Computed values

α-VAgO3 (#15) was studied in r²SCAN+rVV10, where its calculated band gap equals 2.0 eV.
Within r²SCAN+U, MnSO4 (#141) is found to have a volume of 11 Å³/atom. When MnSO4 (Cmcm) is measured, the volume is 12.09 Å³/atom (diffraction).
Within DFT (r2SCAN), Bi3PbK2 (#166) is found to have a density of 7.01 g/cm³, an energy above competing phases of -9 meV/atom, a cohesive energy of 2.26 eV/atom and a states at Fermi level of 0.25 per eV per atom.
Within hybrid DFT (HSE06), Cs2HgSnO4 (I-4) is found to have a calculated least direct gap of 2.49 eV.
Within r²SCANh, Li2BaSnS4 (I-42m) is found to have a net magnetic moment of 0.0 μB/atom.
Within DFT (r2SCAN), CrMnKTe2 (#66) is found to have a volume of 29 Å³/atom.
CdCaS2 (#216) was studied in DFT (r2SCAN), where its formation energy equals -1.4 eV/atom.
Hg3OCl (#199) was studied in r²SCAN+rVV10, where its net magnetic moment equals 0.0 μB/atom.
NiHfS2 (P3m1) (no spin) was studied in DFT (r2SCAN), where its density equals 7.48 g/cm³ and its cohesive energy equals 5.55 eV/atom.
Pa2SrO6 (#71) was studied in DFT (r2SCAN), where its density equals 8.78 g/cm³ and its cohesive energy equals 7.34 eV/atom.
Within DD-RSH-CAM with spin-orbit coupling, HfPbO3 (#161) is found to have a calculated band gap of 4.3 eV. Experiment gives HfPbO3 (perovskite, Pbam) a band gap of 3.4 eV (optical measurement).
Within DFT (r2SCAN), InAgNa2F7 (#74) is found to have a formation energy of -2.4 eV/atom.
Within r²SCAN+U, Tl2FeVF6 (Immm) is found to have a volume of 15 Å³/atom.
VSr3O5 (#123) was studied in r²SCAN+U (remark: the magnetic order is undecided), where its net magnetic moment equals 0.1 μB/atom.
Ta6BP2 (#189) was studied in DFT (r2SCAN), where its density equals 14.37 g/cm³, its energy above competing phases equals 196 meV/atom, its cohesive energy equals 7.34 eV/atom and its states at Fermi level equals 0.81 per eV per atom.
defect chalcopyrite Ga2ZnS4 (#82) was studied in hybrid DFT (HSE06), where its calculated least direct gap equals 3.54 eV.